* W in Im-3m: PBE+D3 K0 322 GPa [expt.: bulk modulus = 310 GPa (bcc, 298 K)]
* epsilon-FeSi in P213: rev-vdW-DF2 calculated direct band gap 0.18 eV [expt.: smallest direct gap = 0.08 eV (single crystal, 4.2 K, infrared reflectivity and THz spectroscopy)]
* CuInTe2 in I-42d: PBE P-wave velocity 3.46 km s⁻¹, transverse sound velocity 1.84 km s⁻¹, Debye temperature (ΘD) 192 K [expt.: longitudinal speed of sound = 3.516 km/s (polycrystal, 295 K, ultrasonic pulse-echo), transverse speed of sound = 1.85 km/s (at room temperature, by ultrasonic pulse-echo, on a polycrystal), Debye temperature = 195 K (calorimetric, specific heat)]
* lorándite TlAsS2: SCAN mean atomic volume 26.7 Å3/atom [expt.: volume = 25.65 Å³/atom (diffraction)]
* PbCu2O2 in C2/c: MS2 formation enthalpy -0.64 eV/atom
* AlB2-type YB2: LDA mean atomic volume 11.6 Å3/atom [expt.: volume = 11.98 Å³/atom (diffraction)]
* β-RuP4 in P-1: r²SCAN formation enthalpy -0.53 eV/atom
* BaMnO3 in P63mc: LAK mean atomic volume 14.0 Å3/atom [expt.: BaMnO3 (P63/mmc): volume = 13.54 Å³/atom (diffraction)]
* CuMnO2 in C2/m: HSE06 calculated direct band gap 2.59 eV
* orthorhombic GeS2 in Fdd2: LAK mean atomic volume 26.7 Å3/atom [expt.: volume = 24.82 Å³/atom (diffraction)]
* InVO4 in Cmcm, on the r2SCAN structure: PBEsol-1/2 calculated Eg 4.27 eV
* CoSb2O6 in P42/mnm: r2SCAN+U, corrected for spin-orbit coupling formation enthalpy -1.63 eV/atom